Calculated properties

Tm-Pd-Ga compound TmPdGa (space group Pnma)
functional: DFT (r2SCAN)
V/N: 18.8 Å^3/atom

ScTe₂ (scandium telluride) (space group Cmcm)
functional: r²SCAN+rVV10
V/N: 29.7 Å^3/atom

Ba₆IrP₂Br₃ (space group C2/m)
functional: r²SCAN+rVV10
V/N: 35.7 Å^3/atom

La₄PTe₂S (space group P2/m)
functional: r²SCAN+rVV10
V/N: 29.9 Å^3/atom

Yb-Ag-Bi compound YbAgBi (space group P6₃mc)
functional: r²SCAN+rVV10
V/N: 25.4 Å^3/atom

Sc-Mn-Al compound ScMn₂Al₁₀ (space group Cmcm)
functional: DFT (r2SCAN)
V/N: 15.7 Å^3/atom

K3PrDy2O6 (space group C2/m)
functional: DFT (r2SCAN)
V/N: 16.7 Å^3/atom

Ba-Ag-Au compound BaAg₆Au₆ (space group Immm)
functional: DFT (r2SCAN)
V/N: 19.8 Å^3/atom

V-Ni-Pd compound VNi₂Pd (space group I4/mmm)
functional: DFT (r2SCAN)
V/N: 12.1 Å^3/atom

Rb₂U₂SnSe₆ (rubidium uranium tin selenide) (space group C2/m)
functional: r²SCAN+rVV10
V/N: 33.7 Å^3/atom

BiRh3Te5 (space group P2/m)
functional: DFT (r2SCAN)
V/N: 24.3 Å^3/atom

Mg-Hf-Ni compound Mg₃Hf₂Ni₂ (space group Cmmm)
functional: DFT (r2SCAN)
V/N: 18.8 Å^3/atom

Fr₃NdSb₂O₆ (space group P-3m1)
functional: DFT (r2SCAN)
V/N: 24.1 Å^3/atom

MgRuNbO₆ (magnesium ruthenium niobium oxide) (space group P4₂nm)
functional: DFT (r2SCAN)
V/N: 11.1 Å^3/atom

RbLaCdTe₃ (rubidium lanthanum cadmium telluride) (space group Cmcm)
functional: r²SCAN+rVV10
V/N: 37.4 Å^3/atom

Ba3Au2 (space group P-3m1)
functional: DFT (r2SCAN)
V/N: 37.8 Å^3/atom

Fe-Cu-Al compound FeCu₃Al₄ (space group P4/mmm)
functional: DFT (r2SCAN)
V/N: 12.6 Å^3/atom

Ni9IrZn2 (space group P4/mmm)
functional: DFT (r2SCAN)
V/N: 11.2 Å^3/atom

ordered Cs₀.₆₂₅Rb₀.₃₇₅Cl (space group R-3m)
functional: r²SCAN+rVV10
V/N: 39.0 Å^3/atom

La-Cu-Sn compound La₂Cu₂Sn₃ (space group Cmcm)
functional: DFT (r2SCAN)
V/N: 24.3 Å^3/atom

RuBi₄I₂ (ruthenium bismuth iodide) (space group I4/m)
functional: r²SCAN+rVV10
V/N: 34.3 Å^3/atom

BaSb₂S₄ (space group Cmcm)
functional: r²SCAN+rVV10
V/N: 25.7 Å^3/atom
lab value: BaSb2S4 (P21/c): volume = 26.58 Å³/atom (diffraction)

GaTaO4 (space group I41md)
functional: DFT (r2SCAN)
V/N: 10.8 Å^3/atom

Rb₃Ce₃GeS₈ (space group R-3m)
functional: r²SCAN+rVV10
V/N: 29.4 Å^3/atom